DFT results

Q: What does PBE0+SOC give for MgTe [P3m1]?
A: The theoretical electronic band gap is 3.70 eV.
As measured, MgTe (phase not stated) has a band gap of 3.5 eV (approximate value).

Q: What does PBEsol give for intermetallic BaIr2Sn2 [I4/mmm, #139]?
A: The heat of formation is -0.39 eV/atom.

Task: estimate the HSE06 result for silver tin antimonide (Ag5SnSb) [P4/mmm, #123].
Answer: heat of formation 0.04 eV/atom

Q: What does WC give for RbAuSe2O8 [P-1] (remark: doubtful: it includes the strain energy of another functional's geometry)?
A: The heat of formation is -0.69 eV/atom.

Q: What does mBEEF give for intermetallic Rb2SrIn [P4/mmm, #123]?
A: The theoretical electronic band gap is 0.00 eV.

Task: estimate the PET-OMat-S (machine-learned potential) result for BrCa4ISTe [P2/m, #10].
Answer: G_VRH 15.77 GPa, Hill Young's modulus EH 39.90 GPa, frequency of the highest optical mode at Γ in the computed cell 252.5 cm^-1, energy of mixing ΔE_mix (reference states: Ca4TeSI2 and Ca4TeSBr2, both in space group P2/m) 16.99 meV per atom, ν_VRH 0.265 and longitudinal wave speed cL in a polycrystal 3.664 km s⁻¹

Q: What does HSE06 give for zirconium zinc gallium germanide (Zr2Zn2GaGe) [P-6m2, #187]?
A: The heat of formation is -0.51 eV/atom.

Q: What does PET-OMat-S (machine-learned potential) give for Cu2GeMgTe4 [I-42m, #121] (at a pressure of 6 GPa)?
A: The volume per atom is 26.3 Å³/atom.

Task: estimate the r2SCAN result for barium zirconium nitride (BaZrN2) [P4/nmm, #129].
Answer: a-axis lattice constant 4.170 Å, unit cell dimension c 8.402 Å, calculated density 5.831 g/cm³, average nearest-neighbor distance ⟨dNN⟩ 2.236 Å, distance from nitrogen to the closest atom in its first coordination shell 1.991 Å and largest N–ligand distance in the first coordination shell 2.211 Å
In the lab, it shows a = 4.161, c = 8.392 Å (powder, diffraction).

Task: estimate the LDA+SOC result for CrAl [Pm-3m] (remark: not the ground state).
Answer: D(E) averaged from about 0.2 eV below to about 0.2 eV above EF 0.727 states/eV per atom, largest single-site spin moment (m_max) 2.428 Bohr magnetons and maximum absolute m_orb over all atomic sites 0.002 Bohr magnetons

Q: What does r2SCAN give for magnesium cadmium oxide (MgCd3O4) [I4/mmm, #139]?
A: The volume per atom is 12.4 Å³/atom.

Q: What does r2SCAN give for Pt3Au2 [P-3m1]?
A: The D(E) averaged from about 0.2 eV below to about 0.2 eV above EF is 0.892 states/eV per atom, the intraband plasma frequency ωp (isotropic average) is 7.037 eV, the intraband plasma energy for polarisation parallel to the basal plane is 7.514 eV, the unscreened plasma frequency along c is 5.968 eV, the directionally averaged resistivity–mean free path product is 6.450 10⁻¹⁶ Ω m² and the resistivity–mean free path product in the basal plane is 5.744 10⁻¹⁶ Ω m².

Q: What does LDA give for tetrarooseveltite (bismuth orthoarsenate)?
A: The volume per atom is 12.5 Å³/atom.
Experiment gives it a volume of 12.58 Å³/atom (diffraction).

Task: estimate the PBEsol result for intermetallic WCu2Ni [P4/mmm, #123].
Answer: stiffness matrix element C44 69.41 GPa

Q: What does PET-MAD-S 1.6 (machine-learned potential) give for HgZnS2 [Pna21]?
A: The K0 is 64 GPa.

Task: estimate the PBEsol result for sodium iron iodide (NaFeI4) [I-4, #82] (remark: not the ground state).
Answer: largest single-site spin moment (m_max) 3.571 Bohr magnetons and mh* (harmonic average over directions) 0.978 m₀

Task: estimate the BEEF-vdW result for C4GeHfTi2 [P3m1, #156].
Answer: me* 0.52 m₀

Task: estimate the DD-r2SCANH result for carbon dioxide (CO2) [Pa-3, #205].
Answer: theoretical min. direct gap 12.23 eV

Q: What does PBEsol give for magnesium tin telluride (MgSn2Te3) [P-3m1, #164]?
A: The theoretical electronic band gap is 0.00 eV.

Task: estimate the HSE06 result for CSi5Sn2 [P-42m, #111].
Answer: lowest zone-center optical phonon frequency (negative if imaginary) 88.73 cm^-1

Q: What does HSE06 give for barium copper selenide (BaCu2Se2) [P-3m1, #164]?
A: The theoretical min. direct gap is 1.669 eV.
In the lab, BaCu2Se2 (Pnma) shows a band gap of 1.8 eV (powder, 295 K, diffuse reflectance).

Task: estimate the PBEsol result for magnesium yttrium platinum silicide (Mg3Y3PtSi2) [P-62m, #189].
Answer: K0 82 GPa

Task: estimate the HSE06 result for cobalt metal (Co) [R-3m, #166] (remark: doubtful: the run may have ended in a false, metastable or unconverged electronic or spin state).
Answer: net magnetization 1.98 μB/atom
When Co (P63/mmc) is measured, the saturation moment per atom is 1.72 μB (from saturation magnetisation).

Task: estimate the PBEsol on HSE06 bands+SOC result for indium aluminum nitride (In3AlN4) [R-3m, #166].
Answer: isotropically averaged electron mobility μe at room temperature 1460 cm²/(V s), electron mobility perpendicular to the c axis at room temperature 1417 cm²/(V s), c-axis electron mobility μn (300 K) 1545 cm²/(V s), isotropically averaged hole mobility (T = 300 K) 47.58 cm²/(V s), hole mobility within the (001) plane at room temperature 39.69 cm²/(V s) and hole mobility along the c axis at room temperature 63.35 cm²/(V s)
Experimentally, In0.75Al0.25N (alloy, P63mc) has an electron mobility of 2 cm²/(V s) (film, 8e+19 carriers per cm³).

Q: What does PBEsol give for BaO8SrTe2 [R-3, #148]?
A: The heat of formation is -1.65 eV/atom.

Q: What does HSE06 give for FeAsTe [P21/c] (-1% uniaxial strain along [010])?
A: The lowest zone-center optical phonon frequency (negative if imaginary) is 108.1 cm^-1.

Q: What does PET-OMat-S (machine-learned potential) give for GeHgRb2Se4 [I-42m, #121]?
A: The K0 is 17 GPa.

Task: estimate the HSE06 result for barium indium oxide (Ba3In2O6) [I4/mmm, #139] (sheared by +4.5% between the [110] and [001] axes).
Answer: theoretical min. direct gap 2.880 eV, ΔE vs. the undeformed cell 4.560 meV per atom and tangential stress 1.880 GPa

Q: What does DSH give for GeO2 [P1]?
A: The theoretical min. direct gap is 8.778 eV.
As measured, GeO2 (rutile, P42/mnm) has a band gap of 4.6 eV (single crystal, spectroscopic ellipsometry).

Task: estimate the r2SCAN result for gallium aluminum nitride (Ga2AlN3) [Imm2, #44] (biaxial ε∥ = +1%, (001) plane).
Answer: volume per atom 11.2 Å³/atom

Q: What does r2SCAN+SOC give for tantalum tungsten molybdenum silicide (TaWMo2Si8) [Pmmm, #47]?
A: The volume per atom is 13.6 Å³/atom.

Task: estimate the HSE06+D3 result for HfCl2I2 [P2/c].
Answer: theoretical electronic band gap 3.44 eV